Computed values

| compound | space group | case | theory | remark | result | experiment |
|---|---|---|---|---|---|---|
| Sc2Fe3Al | P63/mmc | (11-22)-oriented surface | DFT-r2SCAN | - | WF 3.73 eV | - |
| lithium niobite (LiNbO2) | - | Co_i | r2SCAN, against HSE06's band edges | - | EC − ED 0.74 eV; energy of the defect's acceptor level (E_VBM = 0) 1.90 eV; depth of the defect's deepest level from the nearer band edge 0.74 eV | - |
| InAlN2 | Pmc21 | - | r2SCAN+rVV10 | - | volume 12.7 Å^3/atom | - |
| Hf3N | R-3c | (0001) surface | DFT-r2SCAN | - | WF 4.48 eV | - |
| Sr2Zn2As3 | C2/m | - | DFT-HSE06 | - | calculated minimum direct band gap 0.73 eV | - |
| Tb3Pt2In3 | P-62m | V_In^{0} | DFT-r2SCAN | 4f moments left out | M_tot(with vacancy) − M_tot(pristine) 0.00 Bohr magnetons | - |
| Ca2Sn3O8 | C2/m | - | a hybrid's calculation of manganese's light (HSE06 ΔSCF on r2SCAN+U's structure, scaled to measurement) | - | Mn²⁺ emission energy 2.02 eV | - |
| CuHg2GaS4 | I-42m | no spin | DFT-HSE06 | - | calculated energy band gap 1.11 eV | - |
| copper aluminium ditelluride | I-42d | - | derived from HSE06, and from the study of doping limits (r2SCAN+rVV10, against HSE06's band edges) | - | width of the Fermi-level window between the doping limits 1.16 eV | - |
| Ag2ZrTeO6 | R-3 | start: HSE06 | G₀W₀@HSE06 | - | minimum direct G0W0 band gap (HSE06 starting point) 4.36 eV; minimum direct gap minus fundamental gap (G0W0 on HSE06) 0.11 eV | - |
| Zr63Ni | Im-3m | no spin | DFT-r2SCAN | - | mass per unit volume 6.56 g cm⁻³; cohesion energy 5.58 eV per atom; electronic DOS g(EF) 1.45 per eV per atom | - |
| CuHgF4 | I4/mcm | face: (0 0 1) | a learned potential, on slabs that it relaxed and DFT didn't | - | average surface energy of the equilibrium crystal shape from slabs relaxed with a machine-learned potential rather than DFT 0.53 J m-2; area fraction of the dominant facet family in the Wulff shape (MLIP-relaxed slabs, no DFT relaxation) 39 %; flatness of the equilibrium crystal shape from slabs relaxed with a machine-learning potential rather than DFT 1; elongation of the Wulff construction from slabs optimized with a machine learning interatomic potential but not with DFT 1.25; Wulff shape sphericity (MLIP-relaxed slabs, no DFT relaxation) 0.94; area fraction of {001} facets in the Wulff shape (MLIP-relaxed slabs, no DFT relaxation) 0.00 % | - |
| La2PdGa7 | P4mm | (112)-oriented surface | RPBE | - | DFT-RPBE adsorption energy E_ads of H -0.07 eV; DFT-RPBE adsorption energy E_ads of S -1.57 eV; RPBE adsorption energy of H relative to that of S 1.50 eV | - |
| GaAlAsP | R3m | interstitial C | the study of a defect in HSE06 (with r2SCAN's lattice and size correction) | - | donor ionisation energy EC − ED calculated with HSE06 1.62 eV; HSE06 acceptor ionisation energy of the defect, measured from the top of the valence band 1.61 eV; HSE06-calculated depth ΔE of the deepest defect level from the closer of Ec and Ev 0.48 eV | - |
| Ti3NbTl2C2 | P3m1 | - | r2SCAN+rVV10 | - | B0 145 GPa | - |
| EuErTe2 | R-3m | - | r2SCAN+rVV10 | 4f moments left out; the magnetic order is undecided | magnetic moment 0.00 μB/atom | - |
| NaZr2(PO4)3 | R-3c | - | DFT-r2SCAN | - | volume 14.3 Å^3/atom | volume = 14.15 Å³/atom (diffraction) |
| ThRhSn | P-62m | - | DFT-r2SCAN | - | calculated energy band gap 0.00 eV | - |
| Sc5TaC4 | Cm | - | r2SCAN+rVV10 | - | mass per unit volume 5.02 g cm⁻³; cohesion energy 6.45 eV per atom; electronic DOS g(EF) 0.396 per eV per atom | - |
| MnSnI4 | P2/c | - | r2SCAN+rVV10 | - | ΔHf -0.66 eV per atom | - |
| Ti8O9 | C2/m | (130)-oriented surface | DFT-r2SCAN | - | surface energy per unit area 1.49 J m-2 | - |
| Mn3Co20B6 | Fm-3m | - | DFT-r2SCAN | - | mass per unit volume 8.23 g cm⁻³; energy relative to the most stable decomposition products 44 meV atom⁻¹; cohesion energy 5.01 eV per atom; electronic DOS g(EF) 0.75 per eV per atom | - |
| Cu2ZnSnTe2Se2 | C2 | - | r2SCANh | - | ΔHf -0.41 eV per atom | - |
| Ag2CdGeTe3Se | Cm | - | the study of doping limits (r2SCAN, against HSE06's band edges) | - | E_CBM − E_pin for n-type doping 0.086 eV; p-type Fermi-level pinning energy above the valence-band maximum 0.03 eV | - |
| Zr3GeN2 | P63/mmc | - | DFT-r2SCAN | - | mass per unit volume 7.14 g cm⁻³; energy relative to the most stable decomposition products 102 meV atom⁻¹; cohesion energy 6.58 eV per atom; electronic DOS g(EF) 0.30 per eV per atom | - |
| spinel Y2MgTe4 | - | - | DFT-r2SCAN | - | volume 35.2 Å^3/atom | - |
| yttrium orthoborate | Pnma | (101)-oriented surface | DFT-r2SCAN | - | surface energy per unit area 0.85 J m-2 | - |
| TiSnO4 | Cmmm | (100)-oriented surface | DFT-r2SCAN | - | r2SCAN energy change on adsorption of H2 without dissociation -0.26 eV | - |
| ScGeO | P4/nmm | (102)-oriented surface | DFT-r2SCAN | - | surface energy per unit area 0.99 J m-2 | - |
| CaNi2Si | P63/mmc | ion: Ni, by: vacancy, directions: 1 | r2SCAN (on a learned potential's structures, which DFT didn't relax again where its forces were small, with any size correction from that potential's own relaxations) | - | diffusion barrier of nickel vacancies along the easiest route 0.51 eV | - |
| strontium magnesium tungstate | C2/m | - | a hybrid's calculation of manganese's light (HSE06 ΔSCF on r2SCAN+U's structure, scaled to measurement) | relaxed in a mixed state, so perhaps too high | Mn²⁺ emission energy 1.352 eV | - |
| Gd4O4(BO3)Cl | P21/c | - | DFT-r2SCAN | - | volume 14.6 Å^3/atom | - |